## InGaN₂ in No. 160, under biaxial strain of +2% in the (0001) plane
PET-OMAD-S (machine-learned potential) results
average volume per atom: 14 Å³/atom

## TiCu₂Al in No. 123
DFT (PBEsol) results
average volume per atom: 13 Å³/atom
lab value: TiCu2Al (Fm-3m): volume 13.66 Å³/atom (diffraction)

## HfAu₂ in No. 191
DFT (PBEsol) results
average volume per atom: 18 Å³/atom

## Cd₂Zn₄SeS₅ in No. 1
PBEsol+D3 results
average volume per atom: 21 Å³/atom